| Compound | System | Method | Computed bandgap energy [eV] | experimental value |
|---|---|---|---|---|
| 4H(a)-TaSe$_2$ | under +3.6% shear between [1-100] and [0001] | r2SCAN+D3(BJ) | 0.0 | unstrained TaSe2 (P63/mmc): band gap = 0 eV (a metal, no gap) |